Simulation summary

ordered Hg0.2Zn0.8S0.2Se0.8 in No. 160 | r2SCAN+rVV10 | average volume per atom: 23.0 Å3/atom
W2N in Pmmn | DFT-r2SCAN | E_f: -0.20 eV atom⁻¹; vs expt.: W2N (Fm-3m): formation enthalpy -17 kcal/mol, or -0.246 eV/atom (298 K)
beta-V2O5 in No. 11, uniaxial strain ε = +2.4% along [100] | DFT (LDA) | average volume per atom: 11.0 Å3/atom; vs expt.: unstrained V2O5 (Pmmn): volume 12.65 Å³/atom (diffraction)
Al6P2As3Sb in P-4m2 | r2SCAN+D3(BJ)-ATM+SOC | average volume per atom: 22.8 Å3/atom
LaYNb4Ru6 in I4/mmm | DFT-PBEsol | longitudinal sound velocity v_l (polycrystalline): 5.072 km/s | v_t (polycrystal): 2.506 km/s | Debye temperature derived from elastic moduli: 324.6 K
Y2H2SOSe2 in No. 6 | AM05 | mean clamped-ion dielectric constant: 6.122 | isotropically averaged refractive index n(λ → ∞): 2.474
BeZn3S4 in No. 115 | DFT-r2SCAN | electron effective mass: 0.24 m_e
ordered Ba0.5Ca0.5ZnSi in No. 164, same cell size and shape as BaCaZn2Ge2 | DFT-PBEsol | average DOS within approximately ±0.2 eV of the Fermi level: 0.200 states/eV per atom